First-principles data

- ZrTaGe2 [R-3m]: GGA-PBE (remark: without LO-TO splitting) top zone-centre optical mode 245 1/cm
- rock-salt TaC [Fm-3m], at 5 GPa: DFT-LDA (remark: without LO-TO splitting) top zone-centre optical mode 583 1/cm
- Na3As-type Li₃P, (0001) biaxial strain, ε = +2%: PBEsol+D3 (remark: without LO-TO splitting) top zone-centre optical mode 507 1/cm
- rock-salt LiCl [Fm-3m], at 2 GPa: GGA-PBEsol (remark: without LO-TO splitting) top zone-centre optical mode 257 1/cm; vs experiment: LiCl (Fm-3m): highest zone-centre phonon = 201 cm⁻¹ (film, far-infrared transmission)